DFT results

ordered Zr0.5Ti0.5Co (Fm-3m), (111) in-plane biaxial strain of -2.4% by r2SCAN → cell volume per atom 14.6 Å3/atom
C14H14N4O4 (P-1), (100) in-plane biaxial strain of +4.5% by HSE06+D3 → computed electronic band gap 3.23 eV
PbGe2Si5 (Pmm2), [001] axis strained uniaxially by -1.2% by LDA → computed electronic band gap 0.00 eV
K2LiScBr6 (I4/m), +1.5% biaxial strain in the (001) plane, other dimensions held by HSE06 → computed electronic band gap 4.55 eV
In3Sb2As (I4/mmm), [110] axis strained uniaxially by -0.8% by AM05 → computed electronic band gap 0.00 eV
Cr5Cu (P4/mmm) by BEEF-vdW → cell volume per atom 11.8 Å3/atom
MgV3Fe8 (R3m) by MACE-MPA-0 (machine-learned potential) → elastic constant C44 66.08 GPa, Poisson's ratio (Voigt–Reuss–Hill average) 0.290, polycrystalline longitudinal elastic wave velocity vl 5.972 km/s, speed of sound (shear waves, polycrystal) 3.246 km/s, Debye temperature ΘD from the average sound velocity 464.8 K
LaRh3B (Pm-3m) by r²SCAN+rVV10 → incompressibility 184 GPa
MgTiHgGa (Pmmm) by PBEsol (remark: without LO-TO splitting) → maximum zone-center phonon frequency (no LO-TO splitting) 296 cm-1
CdAg3 (P63/mmc), at the lattice parameters of PdAg3 by vdW-DF2 → density of electronic states g(E) within roughly 0.2 eV on either side of the Fermi level 0.270 states/eV per atom
Ca3Ag2Ga (P4/mmm), (100) in-plane biaxial strain of -1% by HISS → cell volume per atom 25.7 Å3/atom
In2PbZrO6 (R3) by GW (G0W0 from r²SCAN) → computed electronic band gap 3.84 eV
InB3N2P2 (Pmm2), (010) in-plane biaxial strain of -3% by rev-vdW-DF2 → strain energy Es 49.37 meV/atom, mean biaxial stress (tension positive) -19.88 GPa
IrCo3Pt (R3m) by mBEEF → net spin moment 1.28 μB/atom
FeSi2 (P4/mmm) by r2SCAN → cell volume per atom 12.2 Å3/atom [observed: volume 12.47 Å³/atom (diffraction)]
CaZn5Se6 (C2/m) by PET-OMat-S (machine-learned potential) (remark: without LO-TO splitting) → maximum zone-center phonon frequency (no LO-TO splitting) 216 cm-1
B2SbAs (Cm), Cm site ordering, fraction of unlike pairs = 50% by PET-MAD-S 1.6 (machine-learned potential) → cell volume per atom 15.8 Å3/atom
Sr3As2 (R-3c) by HSE06 (remark: doubtful: it includes the strain energy of another functional's geometry) → formation energy -1.22 eV atom⁻¹ [observed: Sr3As2 (phase not stated): formation enthalpy -147.3 kcal/mol, or -1.278 eV/atom (298 K)]
BeCdO2 (I-42d) by PET-OMat-S (machine-learned potential) → cell volume per atom 10.8 Å3/atom
Ga3BP4 (I-42m), 12 GPa by PBEsol+D3(BJ) → cell volume per atom 16.0 Å3/atom
Nb6FePd (Pm-3) by PBEsol → density of electronic states g(E) within roughly 0.2 eV on either side of the Fermi level 0.825 states/eV per atom, polycrystalline shear modulus in the Voigt-Reuss-Hill approximation 85.07 GPa, E_VRH 224.7 GPa, elastic constant C11 394.2 GPa, elastic constant C12 116.6 GPa, elastic constant C44 60.61 GPa
Al4GeO4 (Cmc21) by SevenNet-l3i5 (machine-learned potential) → cell volume per atom 16.1 Å3/atom
HfZrN2 (P-6m2) by r2SCAN → a-axis length 3.164 Å, c lattice constant 5.459 Å, density 10.44 g/cm^3, average distance from each atom to its closest neighbor 2.274 Å
eriochalcite (H4CuO2Cl2), 7.5 GPa by PBEsol+DMFT → maximum long-time d-shell magnetic moment in the paramagnetic phase 0.903 μB, largest instantaneous d-shell magnetic moment 0.956 μB
CaNi2As2 (P4/nmm), -3% biaxial strain in the (001) plane by r2SCAN → strain along the (001) plane normal 3.104 %
Cu7Ag2 (P-31m) by WC (remark: doubtful) → density of electronic states g(E) within roughly 0.2 eV on either side of the Fermi level 0.259 states/eV per atom
Sr2LuInTe4 (P2/m), at 2 GPa by r2SCAN → computed electronic band gap 0.00 eV
BeO (P42/mnm), +1% biaxial strain in the (100) plane by Tersoff (force field) (remark: doubtful: the cell isn't fully relaxed) → strain energy Es 2.356 meV/atom, mean biaxial stress (tension positive) 4.286 GPa
RbReF6 (Fm-3m) by r2SCAN → net spin moment 0.25 μB/atom
Cu3InSn3Bi (Pmm2), 4.5 GPa by r2SCAN → density of electronic states g(E) within roughly 0.2 eV on either side of the Fermi level 0.318 states/eV per atom
FeIr3 (Pm-3m), [001] axis strained uniaxially by -0.8% by BEEF-vdW → net spin moment 0.00 μB/atom
MgSc2GeN4 (I-42m), [100] axis strained uniaxially by -1.5% by PBEsol → cell volume per atom 13.1 Å3/atom